[GW (G0W0@r²SCAN)] MgAg2GeSe2Te2 (C2, no. 5): calculated smallest valence-to-conduction band gap at the same k-point = 1.047 eV
[PET-OMat-S (machine-learned potential)] AuGeSb (P3m1, no. 156) (remark: doubtful: it relaxed to a cell whose proportions differ from the given one's by over 8%): lowest Γ-point phonon frequency excluding acoustic modes (imaginary reported as negative) = 62.75 cm^-1
[SCAN+rVV10] WVNb (I4mm, no. 107): volume per atom = 15.4 Å³ per atom
[GGA-PBEsol] CsKAuAs (P21/m), at 2 GPa (remark: without LO-TO splitting): highest optical phonon frequency at Γ = 222 cm^-1
[MACE-MPA-0 (machine-learned potential)] CoCu7 (Fmmm): Debye temperature Θ_D from the average sound velocity = 352.9 K
[PET-OMat-S (machine-learned potential)] zircon scandium vanadate, under 6 GPa pressure: volume per atom = 11.7 Å³ per atom [observed: ScVO4 (I41/amd) at ambient pressure: volume = 11.79 Å³/atom (296 K, diffraction)]
[r²SCAN] Sr2Al3GaS4Se4 (Pm): effective mass of electrons = 0.70 m0
[r²SCAN+D3(BJ)-ATM] ordered Cs0.5K0.5CdAs0.75P0.25 (Cm, no. 8): formation energy = -0.51 eV/atom
[GGA-PBEsol] CuZn (P-6m2, no. 187): electron-phonon resistivity at 300 K = 4.0 micro-ohm cm [observed: CuZn (β, Pm-3m): resistivity = 4 μΩ cm (298 K, ordered, approximate, read from composition curve)]
[LDA] NbZr3N4 (Pm-3m, no. 221): volume per atom = 11.3 Å³ per atom
[GGA-PBEsol] Pt4VMnZr2 (Cmmm, no. 65) (remark: doubtful): B_0 = 189 GPa
[r²SCAN] Zr4Pt3NiGe4 (R3m): density = 9.510 g/cc, mean NN distance = 2.608 Å, a-axis lattice constant = 4.313 Å, lattice parameter c = 42.25 Å, avg. 1NN shell distance (Zr site) = 2.736 Å
[LDA] alpha-tin monosulfide (Pnma, no. 62), under 1.5 GPa pressure: calculated smallest valence-to-conduction band gap at the same k-point = 0.896 eV [observed: SnS (orthorhombic, Pnma) at ambient pressure: smallest direct gap = 1.3 eV (bulk)]
[r²SCAN+SOC] ordered In0.2Ga0.8Bi (I-4m2, no. 119), constrained to the InGa4Sb5 lattice: electronic DOS in a window of about ±0.2 eV centered on the Fermi energy = 0.080 states/eV per atom
[PBEsol+SOC] Hf4InC2Se (P-6m2) (remark: doubtful: it includes the strain energy of another functional's geometry): formation energy = -1.02 eV/atom
[HSE] GaIrLa2Sb (P4/mmm, no. 123) (remark: doubtful: it includes the strain energy of another functional's geometry): formation energy = -0.94 eV/atom
[SCAN] InIr2Y2 (Immm, no. 71) (remark: doubtful: it includes the strain energy of another functional's geometry): formation energy = -0.92 eV/atom
[GGA-PBEsol] NiMoGe (Imma, no. 74): lowest Γ-point phonon frequency excluding acoustic modes (imaginary reported as negative) = 54.42 cm^-1
[SevenNet-l3i5 (machine-learned potential)] CaPd2AgZn2 (P-3m1): C44 = 15.52 GPa, Voigt-Reuss-Hill Poisson ratio ν_VRH = 0.370, isotropic aggregate V_P = 3.593 km/s, polycrystalline transverse sound velocity = 1.629 km/s, Debye temperature Θ_D from the average sound velocity = 207.4 K
[HSE] AlSb (aluminum antimonide) (P63/mmc, no. 194), -1% biaxial strain parallel to (0001) (remark: doubtful): energy difference ΔE with respect to the unstrained lattice = 1.936 meV per atom
[PET-OMat-S (machine-learned potential)] SnSiC (P-3m1): Hill shear modulus = 56.17 GPa, polycrystalline Young's modulus (Hill) = 139.6 GPa, C11 = 180.2 GPa, C12 = 43.67 GPa, C13 = 36.47 GPa, C33 = 221.9 GPa
[GGA-PBEsol] RhCsFrF5 (Pmmm, no. 47): formation energy = -2.20 eV/atom
[GFN1-xTB (tight binding)] GeSiC2 (P-4m2): volume per atom = 11.8 Å³ per atom
[optB88-vdW] HfSn3S5Se3 (R3m): hole conductivity effective mass (directional harmonic mean) = 0.374 m0
[HSE] AuAgY2Te (P-6m2, no. 187), under 1.5 GPa pressure: lowest Γ-point phonon frequency excluding acoustic modes (imaginary reported as negative) = 46.86 cm^-1
[r²SCAN] SnSrNa2I6 (R3, no. 146): formation energy = -1.46 eV/atom
[SOGGA] L12 trinickel aluminide, +1.2% biaxial strain parallel to (110): volume per atom = 11.0 Å³ per atom
[PET-OMat-S (machine-learned potential)] PtTiSc2N (P4/mmm, no. 123): formation energy = -1.24 eV/atom
[r²SCAN] Be3Ba3AsP2H3 (R3, no. 146): formation energy = -0.82 eV/atom
[GGA-PBEsol] CdSrSbH (P3m1, no. 156): Debye temperature Θ_D from the average sound velocity = 240.4 K
[MACE-MPA-0 (machine-learned potential)] Hf6N2O (P-31m, no. 162), under 7.5 GPa pressure: lowest Γ-point phonon frequency excluding acoustic modes (imaginary reported as negative) = 92.08 cm^-1
[GGA-PBEsol] Ga5InP3Sb3 (P3m1, no. 156): B_0 = 60 GPa